Calculated properties

Experimentally, PbO2 (P42/mnm) at ambient pressure has a volume of 13.87 Å³/atom (diffraction). At the LAK level, beta-PbO2 (space group P42/mnm) (at 1.5 GPa) shows an atomic volume of 14.4 Å^3/atom.

At the PBEsol level, ordered PbSe$_{0.25}$S$_{0.75}$ (space group Pm$\bar{3}$m) shows a Voigt–Reuss–Hill shear modulus of 31.38 GPa, a polycrystalline Young's modulus (Hill) of 79.74 GPa, a highest Γ-point phonon frequency of the simulation cell of 112.0 cm⁻¹, a ΔH$_{mix}$ relative to PbSe (Fm$\bar{3}$m) and PbS (Fm$\bar{3}$m) of 10.27 meV/atom, a ν (Hill average) of 0.271 and a longitudinal sound speed in the polycrystalline material of 3.560 km s⁻¹.

As measured, SnO2 (P42/mnm) has a band gap of 3.6 eV (bulk). At the HSE06@PBE level, rutile SnO$_{2}$ shows a calculated minimum direct band gap of 2.726 eV.

According to vdW-DF2, NiAl3 (space group P-6m2) has an atomic volume of 15.4 Å^3/atom.

Experiment gives unstrained Li (Im-3m) a plasma energy of 6.4 eV (by fitting optical data). At the LDA level, Li (space group Im-3m) (-0.8% biaxial strain in the (001) plane) shows a density of electronic states g(E) within roughly 0.2 eV on either side of the Fermi level of 0.477 states/eV per atom, a Fermi velocity averaged over the Fermi surface of 8.235 10⁵ m/s, an isotropically averaged Drude plasma energy of 6.845 eV, a bare in-plane plasma frequency ω$_{p}$,ab of 6.858 eV, a Drude plasma frequency for light polarized along c of 6.820 eV and a product of resistivity and electron mean free path, averaged over directions of 8.980 10⁻¹⁶ Ω m².

As measured, ZnSe (zincblende, F-43m) at ambient pressure has a hole mass of 0.6 m_e (300 K). According to mBJ, zinc-blende ZnSe (space group F-43m) (at 0.5 GPa) has a harmonic average of the effective mass of holes over crystal directions of 0.396 m_e.

According to GW (G₀W₀@PBEsol), antifluorite Rb$_{2}$S (space group Fm$\bar{3}$m) (external pressure of 6 GPa) has a calculated E$_{g}$ of 4.00 eV.

According to PBE, ordered AlP$_{0.5}$As$_{0.5}$ (space group P3m1) (+3.6% (0001) biaxial strain, out-of-plane dimension fixed) has a calculated E$_{g}$ of 1.47 eV.

In the lab, NiAs (NiAs type, P63/mmc) at ambient pressure shows a = 3.6, c = 5.01 Å. In the lab, NiAs (niccolite, P63/mmc) at ambient pressure shows a density of 7.57 g/cm³ (273 K). At the PBEsol level, nickeline (NiAs) (external pressure of 10 GPa) shows a lattice parameter a of 3.531 Å, a unit-cell edge length c of 4.850 Å, a crystal density of 8.474 g/cm^3, a mean distance to the closest neighbouring atom of 2.372 Å, a smallest first-neighbour distance of arsenic of 2.372 Å and a longest As–X distance (X = first-shell neighbor) of 2.372 Å.

When unstrained GaN (P63mc) is measured, the density is 6.087 g/cm³. When unstrained GaN (wurtzite, P63mc) is measured, a = 3.19, c = 5.189 Å (298 K). At the PBEsol level, wurtzite GaN (space group P63mc) (+1.6% biaxial strain in the (11-20) plane) shows a lattice parameter a of 3.213 Å, a unit-cell edge length c of 5.269 Å, a crystal density of 5.979 g/cm^3, a mean distance to the closest neighbouring atom of 1.955 Å, a smallest first-neighbour distance of nitrogen of 1.955 Å and a longest N–X distance (X = first-shell neighbor) of 1.974 Å.

In the lab, unstrained Bi2O2Se (I4/mmm) shows a hole mass of 0.3 m_e (single crystal, transverse, ARPES). At the PBEsol level, Bi2O2Se (space group I4/mmm) (+1.5% biaxial strain in the (001) plane) (remark: doubtful: the gap is so narrow that the bands may be inverted) shows a harmonic average of the effective mass of holes over crystal directions of 0.485 m_e.

According to PBEsol, RuCuTi2 (space group P4/mmm) (on the lattice of RuCuAl2) has a lowest optical phonon frequency at Γ (imaginary shown as negative) of 172.2 cm⁻¹, a phonon-limited in-plane resistivity ρ$_{ab}$ at 300 K of 42.98 μΩ·cm, a phonon-limited resistivity along the c axis at 300 K of 25.88 μΩ·cm, an EPC constant λ of 0.735 and a mean free path of electrons at 300 K of 3.494 nm.

At the PBEsol level, TaW$_{2}$C$_{3}$ (space group P$\bar{6}$m2) shows a density of electronic states g(E) within roughly 0.2 eV on either side of the Fermi level of 0.349 states/eV per atom, a Voigt–Reuss–Hill shear modulus of 237.7 GPa, a polycrystalline Young's modulus (Hill) of 587.7 GPa, a single-crystal elastic constant C11 of 646.0 GPa, a single-crystal elastic constant C12 of 237.9 GPa and a single-crystal elastic constant C13 of 171.0 GPa.

According to PET-MAD-S 1.6 (machine-learned potential), NiLa (space group Cmcm) has an atomic volume of 22.2 Å^3/atom.

According to PBEsol, ordered Mg$_{0.5}$Zn$_{0.5}$O (space group P$\bar{4}$m2) (-1.6% equibiaxial strain in (100)) has a unit-cell edge length c of 4.409 Å, a crystal density of 4.352 g/cm^3, a mean distance to the closest neighbouring atom of 1.958 Å, a smallest first-neighbour distance of zinc of 1.967 Å, a longest Zn–X distance (X = first-shell neighbor) of 1.970 Å and an ε$_{⊥}$ (normal to the (100) plane) of 1.439 %.

When CuZn (Pm-3m) is measured, the C44 is 82.4 GPa (298 K, adiabatic) and the Poisson's ratio is 0.356 (298 K, adiabatic, Hill average of single-crystal elastic constants, ultrasonic). At the PBE level, beta-brass (CuZn) (space group Pm-3m) shows a single-crystal elastic constant C44 of 83.13 GPa and a ν (Hill average) of 0.368.